ordered BeHg0.5Zn0.5S2 (space group R3m) by DFT (r2SCAN) => low-frequency dielectric constant 11
RbLiPtF6 (space group P312) by DFT (r2SCAN) (remark: doubtful) => direction-averaged hole mass mh (harmonic mean) 7.007 m0
CoPdNi4 (space group Cmmm), +2.25% biaxial strain in the (001) plane, other dimensions held by DFT (r2SCAN) => magnetization M 0.9 μB/atom
CaIrO3-type magnesium metagermanate, +2.25% uniaxial strain along [010] by hybrid DFT (HSE06) => calculated band gap 4.6 eV [experiment: unstrained MgGeO3 (Pbca): optical gap 5.68 eV (polycrystal, 295 K, diffuse reflectance)]
ordered Mg0.5Cd0.5S (space group P4/mmm) by DFT (r2SCAN) => cell volume per atom 19 Å^3/atom
Ag5Ni (space group Cmmm) by DFT (LDA) => average DOS within approximately ±0.2 eV of the Fermi level 0.399 states/eV per atom
rubidium tetrabromopalladate (Rb2PdBr4) (space group I4/mmm) by DFT (PBEsol) (remark: without LO-TO splitting) => highest optical phonon frequency at Γ 255 cm-1
Al3BN4 (space group R3m) by DFT (r2SCAN) => cell volume per atom 9 Å^3/atom
sodium tin bromide (NaSnBr3) (space group Cmc2_1), +1.5% biaxial strain in the (010) plane, other dimensions held by hybrid DFT (HSE06) => calculated direct band gap 3.202 eV
LiMoOsAl (space group F-43m), +2.4% biaxial strain in the (001) plane by DFT (PBEsol) => cell volume per atom 14 Å^3/atom
Cu3SbS4 (space group P-43m), -2.4% uniaxial strain along [111] by DFT (PBEsol) => cell volume per atom 19 Å^3/atom [experiment: unstrained Cu3SbS4 (I-42m): volume 19.49 Å³/atom (diffraction)]
ordered In0.5Ga0.5As0.25P0.5Sb0.25 (space group P2), -1% biaxial strain in the (100) plane by hybrid DFT (HSE06) => calculated direct band gap 0.683 eV
C14 VBe2 by hybrid DFT (HSE06) => calculated band gap 0.0 eV
BaPtSi3 (space group I4mm) by hybrid DFT (HSE06) (remark: without LO-TO splitting) => highest optical phonon frequency at Γ 350 cm-1
Sr2As2O2TeSe2 (space group C2/m) by DFT (PBEsol) => formation enthalpy -1.4 eV atom⁻¹
GaCl2I (space group P-1), at 0.5 GPa by rVV10 (remark: without LO-TO splitting) => highest optical phonon frequency at Γ 387 cm-1
Ac4N2S3 (space group C2/m) by DFT (r2SCAN) (remark: without LO-TO splitting) => highest optical phonon frequency at Γ 533 cm-1
ZnAgKS2 (space group P2/c), on the lattice of KAgCdS2 by AM05 => calculated direct band gap 2.530 eV
Sn3Si11 (space group R3m) by DFT (r2SCAN) => lowest optical-branch frequency at the BZ center (negative for an imaginary mode) 42.74 cm-1, κl,avg (300 K) 44.44 W/m-K, phonon thermal conductivity perpendicular to the c-axis at 300 K 53.72 W/m-K, κL along the c axis at 300 K 25.87 W/m-K, κl,avg (300 K, no isotope scattering) 50.66 W/m-K
CaF2 (space group Fm-3m), -1% uniaxial strain along [110] by DFT (LDA) => calculated band gap 7.0 eV [experiment: unstrained CaF2 (Fm-3m): band gap 11.6 eV]
AuNb3 (space group Pm-3n) by DFT (PBEsol) => average DOS within approximately ±0.4 eV of the Fermi level 1.151 states/eV per atom, polycrystalline shear modulus in the Voigt-Reuss-Hill approximation 70.05 GPa, VRH-averaged elastic modulus E 188.4 GPa, C11 373.0 GPa, C12 116.8 GPa, C44 45.64 GPa
MgHg2ZnTe4 (space group P3m1), on the lattice of CdHg2ZnTe4 by hybrid DFT (HSE06) => calculated direct band gap 0.819 eV
ScGaO3 (space group R-3c) by WC => formation enthalpy -2.6 eV atom⁻¹
Rb2InLaI6 (space group R3), at 1 GPa by hybrid DFT (HSE06) => calculated direct band gap 3.219 eV